DFT results

Compound & Space group & Case & Functional & Calculated band gap E_g [eV] & lab value \\
\hline
LaBiAl2O6 & R32 & - & HSE06@PBE & 3.85 & - \\
TiIrPd2Si4 & Pm & biaxially strained by +1% in the (001) plane & DFT (PBE) & 0.00 & - \\
NaLaW2O8 & I-4 & +3% uniaxial strain along [001], other dimensions held & DFT (PBE) & 4.05 & unstrained NaLaW2O8 (I41/a): optical gap = 4.07 eV (powder, UV absorption spectroscopy) \\
W4S5Se3 & Pm & +3% biaxial strain in the (001) plane & GW (G0W0@PBE) & 0.92 & - \\
In3SbS3 & R3c & - & HSE06@PBE & 1.43 & - \\
SrSnZr2O6 & P4/mmm & - & r²SCAN0 & 5.10 & - \\
Ru3Ir & P-6m2 & - & r2SCAN meta-GGA & 0.00 & - \\
W3AlC2 & P63/mmc & biaxially strained by +0.75% in the (0001) plane & DFT (PBE) & 0.00 & - \\
pre-perovskite lead titanate & - & - & r²SCANh & 3.51 & - \\
CdS (cadmium sulfide) & P63mc & - & DFT (PBE) & 1.05 & CdS (cubic, F-43m): band gap = 2.41 eV \\
GeBi2Sb2I2 & R-3m & biaxially strained by -2.4% in the (0001) plane & vdW-DF-cx & 0.16 & - \\
wurtzite cadmium oxide & - & - & HSEsol & 0.97 & CdO (phase not stated): optical gap = 2.1 eV (table mostly from optical gaps) \\
MoS2 (molybdenum disulfide) & - & isolated sheet, +1.2% in-plane biaxial strain & GLLB-SC & 1.84 & - \\
LiBaCl3 & Pm-3m & - & PBE+D4 & 4.28 & - \\
ordered ScIn0.5Ga0.5O3 & P-6m2 & - & GW (G0W0@PBE) & 3.52 & - \\
InAl2Sb2As & P3m1 & - & DFT (PBEsol) & 0.22 & - \\
HfZrMoN3 & P3m1 & +2.4% biaxial strain in the (0001) plane & DFT (PBE) & 0.00 & - \\
MgSiN2 (magnesium silicon nitride) & R3m & - & WC+SOC & 1.61 & MgSiN2 (wurtzite-type superstructure, orthorhombic, Pna21): band gap = 5.6 eV (powder, X-ray absorption and emission spectroscopy) \\
InSb (indium antimonide) & P4/mmm & under 1 GPa & DFT (PBE) & 0.00 & InSb (F-43m) at ambient pressure: band gap = 0.16 eV \\
corundum-type gallium oxide & - & uniaxially strained by -0.75% along [1-100] & HSE06@PBE & 4.42 & unstrained Ga2O3 (α, corundum, R-3c): band gap = 5.1 eV \\
O3-NaRhO2 & - & biaxially strained by -0.75% in the (0001) plane & DFT (PBE) & 1.31 & unstrained NaRhO2 (R-3m): band gap = 1.8 eV (298 K, UV-vis diffuse reflectance) \\
ordered W0.5Mo0.5S1.5Te0.5 & P3m1 & biaxially strained by +1.5% in the (0001) plane & PW91 & 0.00 & - \\
ordered Mg0.375Cd0.625S0.875Se0.125 & P3m1 & at the lattice parameters of Mg3Zn5S7Se & HSE06@PBE & 2.47 & - \\
ordered Ba0.5Ca0.5HfO3 & Amm2 & at the lattice parameters of BaSrHf2O6 & DFT (PBEsol) & 3.62 & - \\
NbSiC2 & P3m1 & uniaxially strained by -2.4% along [0001] & DFT (PBEsol) & 0.00 & - \\
PbAl2HfO6 & R32 & - & DFT (PBE) & 2.34 & - \\
BiSbO4 (bismuth antimonate) & Cmmm & uniaxially strained by +0.8% along [010] & DFT (PBE) & 0.85 & - \\
ordered Cd0.5Zn0.5S0.5Se0.5 & P3m1 & - & DFT (PBEsol) & 1.07 & Cd0.5Zn0.5S0.5Se0.5 (wurtzite, P63mc): band gap = 2.45 eV (film, 300 K, optical transmission) \\
ordered Cs0.5K0.5Cl0.5I0.5 & R3m & shear strain of +2.25% between the [1-100] and [0001] directions & HSE06@PBE & 4.70 & - \\
V6BiSb & P-6m2 & - & DFT (PBEsol) & 0.00 & - \\
WMoIrAg & Pmm2 & uniaxially strained by -1.6% along [100] & DFT-LDA & 0.00 & - \\
diaspore-type HScO2 & - & - & DFT (PBEsol) & 4.68 & - \\